| formula | space group | system | experiment | functional | remark | result |
|---|---|---|---|---|---|---|
| InGa4P5 | R3m | - | - | PBE | - | directionally averaged hole effective mass (harmonic mean) 0.234 m_0 |
| FeCoSeTe | #25 | (001) biaxial strain, ε_∥ = -2.25%, ε_⊥ = 0 | - | rev-vdW-DF2 | - | mean density of states in a window of roughly ±0.2 eV centred on E_F 0.645 states/eV per atom; mean carrier speed at the Fermi energy 2.898 10⁵ m/s; total energy per atom referenced to zero strain 10.87 meV per atom; avg. in-plane stress (+ = tension) -3.899 GPa |
| α-PbO2-type tin dioxide | #60 | - | SnO2 (P42/mnm): Young's modulus = 262 GPa (single crystal, Voigt-Reuss-Hill average of ultrasonic elastic constants), Poisson's ratio = 0.29 (single crystal, Voigt-Reuss-Hill average of ultrasonic elastic constants); SnO2 (cassiterite (rutile structure), P42/mnm): shear modulus = 101.8 GPa (298 K, isotropic average); SnO2 (rutile, P42/mnm): longitudinal speed of sound = 7.02 km/s, transverse speed of sound = 3.818 km/s (298 K, Hill average from single-crystal constants, ultrasonic pulse) | PET-OMat-S+D3(BJ) (machine-learned potential) | - | arithmetic mean of the Voigt and Reuss shear moduli 79.22 GPa; VRH-averaged elastic modulus E 206.5 GPa; total energy with respect to the rutile-type structure 12.28 meV per atom; Poisson's ratio (Hill) 0.303; polycrystalline longitudinal sound velocity 6.398 km s⁻¹; transverse elastic wave velocity in the polycrystal 3.399 km s⁻¹ |
| Zn4Te2SSe | #5 | ordered C2 structure | - | PBEsol | - | average electron effective mass 0.10 m_0 |
| 2H-WSe2 | P63/mmc | +3% biaxial strain in the (0001) plane | unstrained WSe2 (P63/mmc): smallest direct gap = 1.62 eV (300 K, piezoreflectance) | GFN1-xTB (tight binding) | - | theoretical direct band gap 1.565 eV |
| indium aluminum nitride (In5Al2N7) | #5 | -1.6% isotropic strain within the (001) plane | - | rev-vdW-DF2 | - | directionally averaged hole effective mass (harmonic mean) 0.229 m_0 |
| SrSb2O6 (strontium metaantimonate) | #162 | fixed SrBi2O6 cell | unstrained SrSb2O6 (P-31m): band gap = 5.0 eV (powder, optical) | PBE | - | theoretical band gap 1.9 eV |
| SnCdSSe | - | 2D form, fixed SnGeSSe cell | - | LDA | - | thickness excluding van der Waals radii 2.769 Å |
| Ba2ZrSnO6 | P4/mmm | - | BaZr0.5Sn0.5O3 (alloy, Pm-3m): band gap = 4.2 eV (UV-vis diffuse reflectance at room temperature) | r²SCAN | - | theoretical direct band gap 3.264 eV |
| tantalum niobium selenide (TaNbSe8) | #89 | (001) biaxial strain, ε_∥ = +2.4%, ε_⊥ = 0 | - | PET-OMAD-S (machine-learned potential) | - | total energy per atom referenced to zero strain 9.174 meV per atom; avg. in-plane stress (+ = tension) 2.618 GPa |
| hafnium ruthenium nitride (HfRuN2) | #123 | - | - | PBEsol | - | mean density of states in a window of roughly ±0.2 eV centred on E_F 0.708 states/eV per atom; mean carrier speed at the Fermi energy 3.275 10⁵ m/s; spin polarisation in the vicinity of the Fermi level -26.01 %; arithmetic mean of the Voigt and Reuss shear moduli 86.64 GPa; VRH-averaged elastic modulus E 237.5 GPa; elastic stiffness constant C11 438.9 GPa |
| Co5Cu | P-6m2 | - | - | SevenNet-0 (machine-learned potential) | - | elastic stiffness constant C44 29.88 GPa; Poisson's ratio (Hill) 0.385; polycrystalline longitudinal sound velocity 5.478 km s⁻¹; transverse elastic wave velocity in the polycrystal 2.373 km s⁻¹; Debye temperature from elastic wave velocities 358.9 K |
| zirconium tungsten molybdenum nitride (ZrW2MoN4) | #156 | uniaxial strain ∥ [11-20]: +2% | - | PET-OMAD-S (machine-learned potential) | - | total energy per atom referenced to zero strain 5.149 meV per atom; σ (uniaxial, tension positive) 7.626 GPa |
| HfNbCN | R3m | - | - | PBE | - | mean density of states in a window of roughly ±0.4 eV centred on E_F 0.329 states/eV per atom |
| tantalum niobium carbide (Ta4Nb3C7) | #160 | - | - | r²SCAN+rVV10 | - | mean density of states in a window of roughly ±0.4 eV centred on E_F 0.318 states/eV per atom |
| TaCo15Al4 | P4/mmm | - | - | PBE | - | net magnetic moment μ 0.9 μB per atom |
| Zn6S5Te | P3m1 | - | - | PBEsol | - | mass per unit volume 4.569 g/cm³; mean nearest-neighbor separation 2.343 Å; lattice parameter along the a axis 3.868 Å; cell parameter along the c axis 19.08 Å; avg. NN distance at the Zn site (4 neighbors) 2.378 Å |
| indium gallium aluminum sulfide (InGaAl2S6) | #8 | - | - | MACE-MPA-0 (machine-learned potential) | - | bulk modulus B 27 GPa |
| Mg4PbSiO8 | #216 | (111) biaxial strain, ε_∥ = +3%, ε_⊥ = 0 | - | PBEsol | - | theoretical band gap 1.3 eV |
| LaVO3 (lanthanum vanadite) | #221 | - | volume = 11.96 Å³/atom (diffraction) | TPSS | not the ground state; doubtful | V/N 12 Å3/atom |
| titanium tantalum niobium carbide (TiTa2NbC4) | #65 | -0.8% isotropic strain within the (001) plane | - | LDA | - | mean density of states in a window of roughly ±0.2 eV centred on E_F 0.324 states/eV per atom; total energy per atom referenced to zero strain 3.129 meV per atom; avg. in-plane stress (+ = tension) -5.817 GPa |
| niobium tungsten sulfide (Nb3WS8) | #44 | - | - | GFN1-xTB (tight binding) | doubtful: this method may have relaxed the cell to another structure than the given one | V/N 17 Å3/atom |
| SnSi3S8 | Pmmm | - | - | MACE-MPA-0 (machine-learned potential) | without LO-TO splitting | highest phonon wavenumber at q = 0 (without LO–TO splitting) 394 cm⁻¹ |
| MnTe (manganese telluride) | #194 | P = 0.5 GPa | - | PBEsol | doubtful | mean density of states in a window of roughly ±0.2 eV centred on E_F 0.381 states/eV per atom |
| LaAsO4 (lanthanum arsenate) | #141 | P = 12 GPa | - | LDA | without LO-TO splitting | highest phonon wavenumber at q = 0 (without LO–TO splitting) 921 cm⁻¹ |
| W-Nb compound W3Nb4 | #166 | - | - | PBEsol | - | theoretical band gap 0.0 eV |
| Cr4Sn2O9F2 | #12 | - | - | PBE+U | - | V/N 12 Å3/atom |
| cadmium zinc oxide (CdZn7O8) | #38 | - | - | MACE-MPA-0 (machine-learned potential) | - | V/N 13 Å3/atom |
| NbSiC2 | P63mc | - | - | revPBE | - | V/N 13 Å3/atom |
| PbMgSSe | #160 | - | - | rev-vdW-DF2 | - | E_f -0.9 eV/atom |
| platinum palladium silicide (PtPdSi2) | #11 | -1% isotropic strain within the (001) plane | - | PBEsol | - | first-shell Si bond distance (max.) 2.787 Å; relative change in the (001) interplanar spacing 1.010 % |
| iridium nickel silicide (IrNiSi2) | #31 | - | - | r²SCAN | - | mass per unit volume 9.626 g/cm³; mean nearest-neighbor separation 2.349 Å; lattice parameter along the a axis 3.449 Å; unit-cell edge length b 5.224 Å; cell parameter along the c axis 5.880 Å; avg. NN distance at the Ir site (6 neighbors) 2.417 Å |